DFT results

* Bi7S48Sb24Ti (Cm): r2SCAN+rVV10 volume 24.7 Å³/atom
* ilmenite-type zinc tin trioxide: HSE06 with spin-orbit coupling where it matters, at 300 K density-of-states mass of the holes in HSE06 13.61 mₑ
* gadolinium oxycyanamide (P-3m1): PBEsol ΔSCF, scaled to measurement estimated energy of Ce³⁺'s lowest 4f-5d absorption 3.25 eV
* Y2AlGe3 (Pnma): r2SCAN mean energy of a set of vacancies 0.65 eV
* CMn3Si (130) (Cmcm): r2SCAN surface energy 1.51 J/m2
* Ag2Ga5Mg4 (P2/m): r2SCAN shear modulus 24 GPa, Young's modulus 63 GPa
* YAG (yttrium aluminum garnet): HSE06 (remark: with a line 88% as strong at 365 cm⁻¹) strongest Raman line above 50 cm⁻¹ in HSE06 788 cm⁻¹
* Cu2Ga2Sm (P4/nmm): r2SCAN (remark: 4f moments left out) net moment 0.00 μB/atom